Simulation summary

compound & space group & system & method & result & expt. \\
\hline
Heusler YPd$_2$Sn & - & at 2.5 GPa & PBEsol & cell volume per atom 18.4 Å³ per atom & YPd2Sn (Fm-3m) at ambient pressure: volume = 18.96 Å³/atom (diffraction) \\
GaAl4N5 & Imm2 & - & r2SCAN & cell volume per atom 10.6 Å³ per atom & - \\
palladium nickel silicide PdNiSi$_4$ & R-3m, no. 166 & - & r2SCAN & cell volume per atom 14.5 Å³ per atom & - \\
aluminum nickel antimonide AlNi$_4$Sb & F-43m, no. 216 & on the lattice of MgNi4Sb & r2SCAN & nearest-neighbor distance averaged over all atoms 2.538 Å; mean distance d$_{avg}$ of the 16 nearest atoms from the Al site 2.853 Å & - \\
CuAu-ordered GaAlN$_2$ & - & - & r2SCAN & calculated band gap 3.36 eV & - \\
LiNO₃ (lithium nitrate) & No. 167 & - & HSE06 & calculated band gap 5.24 eV & - \\
RbICl2 & P63/mmc & - & r2SCAN & harmonic average of the effective mass of holes over crystal directions 2.232 m₀ & - \\
PdSnF6 & R-3 & +1.5% biaxial strain in the (0001) plane, other dimensions held & r2SCAN & calculated band gap 0.00 eV & - \\